Calculated properties

Q: What does G₀W₀@r2SCAN give for hexagonal gallium monophosphide?
A: The calculated G₀W₀ quasiparticle band gap is 2.37 eV.
Experiment gives GaP (P63mc) a band gap of 2.19 eV (nanostructure, film, 10 K, photoluminescence excitation).

Task: estimate the r2SCAN+rVV10 result for CdMgGe2P4 (211) [I-4].
Answer: E_surf 0.99 J m⁻²